Calculated properties

[DFT (r2SCAN)] NaSr3RuO6 (R-3c): largest site-resolved magnetic moment = 1.58 μ_B, magnetisation μ0M = 0.00 T, lowest energy among non-FM spin configurations, referenced to FM = -21 meV per magnetic atom
[DFT (r2SCAN)] Ba3IrO6 (C2/m): largest site-resolved magnetic moment = 1.19 μ_B, magnetisation μ0M = 0.00 T, lowest energy among non-FM spin configurations, referenced to FM = -28 meV per magnetic atom
[DFT (r2SCAN)] K4Ta3O10 (I4/mmm) (remark: the magnetic order is undecided): largest site-resolved magnetic moment = 0.19 μ_B, magnetisation μ0M = 0.05 T, modulus of the electron spin polarization P(EF) = 85 %, lowest energy among non-FM spin configurations, referenced to FM = 0.0 meV per magnetic atom
[DFT (r2SCAN)] Zr3Ir (I-42m): largest site-resolved magnetic moment = 0.14 μ_B, magnetisation μ0M = 0.03 T, modulus of the electron spin polarization P(EF) = 8 %, lowest energy among non-FM spin configurations, referenced to FM = 5 meV per magnetic atom
[DFT (r2SCAN)] Sr2Mn2O5 (Pbam): largest site-resolved magnetic moment = 3.06 μ_B, magnetisation μ0M = 0.00 T, lowest energy among non-FM spin configurations, referenced to FM = -82 meV per magnetic atom [measured: ordered moment = 3.44 μB (for Mn, 20 K, neutron powder diffraction)]
[DFT (r2SCAN)] Nb4CrSi3 (I4/mcm): largest site-resolved magnetic moment = 2.49 μ_B, magnetisation μ0M = 0.00 T, modulus of the electron spin polarization P(EF) = 0.00 %, lowest energy among non-FM spin configurations, referenced to FM = -288 meV per magnetic atom
[DFT (r2SCAN)] MnPdGe (P-62m): largest site-resolved magnetic moment = 3.92 μ_B, magnetisation μ0M = 0.92 T, modulus of the electron spin polarization P(EF) = 0.00 %, lowest energy among non-FM spin configurations, referenced to FM = 9 meV per magnetic atom [measured: net moment = 1.17 μB/atom (at 6 K)]
[DFT (r2SCAN)] Sc2NbNi9 (P4/mmm) (remark: the magnetic order is undecided): largest site-resolved magnetic moment = 0.12 μ_B, magnetisation μ0M = 0.02 T, modulus of the electron spin polarization P(EF) = 51 %
[r2SCAN+rVV10] Co2NbGa (Fm-3m): largest site-resolved magnetic moment = 1.17 μ_B, magnetisation μ0M = 0.45 T, modulus of the electron spin polarization P(EF) = 100 %, lowest energy among non-FM spin configurations, referenced to FM = 125 meV per magnetic atom [measured: saturation moment per atom = 0.347 μB (L2_1)]
[DFT (r2SCAN)] Mn2Fe3Al4 (I4/mmm): largest site-resolved magnetic moment = 2.93 μ_B, magnetisation μ0M = 0.00 T, modulus of the electron spin polarization P(EF) = 0.00 %, lowest energy among non-FM spin configurations, referenced to FM = -93 meV per magnetic atom
[DFT (r2SCAN)] Co2(AsO4)Cl (P21/m): largest site-resolved magnetic moment = 2.53 μ_B, magnetisation μ0M = 0.00 T, lowest energy among non-FM spin configurations, referenced to FM = -21 meV per magnetic atom
[DFT (r2SCAN)] CoRu3 (P63/mmc): largest site-resolved magnetic moment = 1.34 μ_B, magnetisation μ0M = 0.00 T, modulus of the electron spin polarization P(EF) = 0.00 %, lowest energy among non-FM spin configurations, referenced to FM = -36 meV per magnetic atom
[DFT (r2SCAN)] Mn2Al13 (P-1): largest site-resolved magnetic moment = 2.23 μ_B, magnetisation μ0M = 0.00 T, modulus of the electron spin polarization P(EF) = 0.00 %, lowest energy among non-FM spin configurations, referenced to FM = -57 meV per magnetic atom
[DFT (r2SCAN)] Mn3InC (Pm-3m) (remark: the magnetic order is undecided): largest site-resolved magnetic moment = 3.19 μ_B, magnetisation μ0M = 0.00 T, modulus of the electron spin polarization P(EF) = 0.00 %, lowest energy among non-FM spin configurations, referenced to FM = -1 meV per magnetic atom
[DFT (r2SCAN)] BaFeO3 (P4/mbm): largest site-resolved magnetic moment = 3.16 μ_B, magnetisation μ0M = 0.75 T, modulus of the electron spin polarization P(EF) = 100 %, lowest energy among non-FM spin configurations, referenced to FM = 14 meV per magnetic atom [measured: BaFeO3 (cubic perovskite, Pm-3m): saturation moment per atom = 0.7 μB (powder, in a saturating field, magnetisation)]
[DFT (r2SCAN)] NaIrF5 (C2/c) (remark: the magnetic order is undecided): largest site-resolved magnetic moment = 0.49 μ_B, magnetisation μ0M = 0.00 T, lowest energy among non-FM spin configurations, referenced to FM = -1 meV per magnetic atom
[DFT (r2SCAN)] ZrNi4As2 (P42/mnm) (remark: the magnetic order is undecided): largest site-resolved magnetic moment = 0.13 μ_B, magnetisation μ0M = 0.07 T, modulus of the electron spin polarization P(EF) = 9 %, lowest energy among non-FM spin configurations, referenced to FM = 1 meV per magnetic atom
[r2SCAN+U] CaV2O4 (Fddd): largest site-resolved magnetic moment = 1.55 μ_B, magnetisation μ0M = 0.00 T, lowest energy among non-FM spin configurations, referenced to FM = -2 meV per magnetic atom [measured: CaV2O4 (monoclinic distorted CaFe2O4-type, P21/c): ordered moment = 0.97 μB (single crystal, for V, 6 K, single-crystal neutron diffraction)]
[DFT (r2SCAN)] Mn2Rh (I4/mmm): largest site-resolved magnetic moment = 3.81 μ_B, magnetisation μ0M = 0.00 T, modulus of the electron spin polarization P(EF) = 0.00 %, lowest energy among non-FM spin configurations, referenced to FM = -271 meV per magnetic atom
[DFT (r2SCAN)] ScFe6Ge4 (R-3m): largest site-resolved magnetic moment = 2.71 μ_B, magnetisation μ0M = 0.00 T, modulus of the electron spin polarization P(EF) = 0.00 %, lowest energy among non-FM spin configurations, referenced to FM = -19.9 meV per magnetic atom
[r2SCAN+U] Ca2MnF6 (P-3m1): largest site-resolved magnetic moment = 4.37 μ_B, magnetisation μ0M = 0.00 T, lowest energy among non-FM spin configurations, referenced to FM = -4 meV per magnetic atom
[DFT (r2SCAN)] MnPt4 (I4/m): largest site-resolved magnetic moment = 4.07 μ_B, magnetisation μ0M = 0.00 T, modulus of the electron spin polarization P(EF) = 0.00 %, lowest energy among non-FM spin configurations, referenced to FM = -74 meV per magnetic atom
[DFT (r2SCAN)] ErCrO4 (I41/amd) (remark: 4f moments left out): largest site-resolved magnetic moment = 0.81 μ_B, magnetisation μ0M = 0.15 T, lowest energy among non-FM spin configurations, referenced to FM = 17 meV per magnetic atom
[DFT (r2SCAN)] La3SnSi (Cmmm): largest site-resolved magnetic moment = 0.12 μ_B, magnetisation μ0M = 0.00 T, modulus of the electron spin polarization P(EF) = 0.00 %, lowest energy among non-FM spin configurations, referenced to FM = -48 meV per magnetic atom